Computed values

When Zr2Si (I4/mcm) is measured, the volume is 19.39 Å³/atom (diffraction). At the PET-MAD-S 1.6 (machine-learned potential) level, Zr₂Si in I4/mcm, No. 140 shows a mean atomic volume of 20 Å³/atom. At the DFT (PBE) level, HfTiO₄ in P4̄2₁m, No. 113 shows a hole effective mass (harmonic mean over directions) of 2.492 m₀. At the Tersoff (force field) level, Ge₃Si in P3m1, No. 156 (-0.75% biaxial strain in the (0001) plane) shows a lowest q = 0 optical phonon frequency ν_opt (minus sign if imaginary) of 75.19 1/cm. According to DFT-LDA, NaTaSO₂ in P4/mmm, No. 123 (-1% biaxial strain in the (110) plane) has a strain perpendicular to the (110) plane of 0.683 %.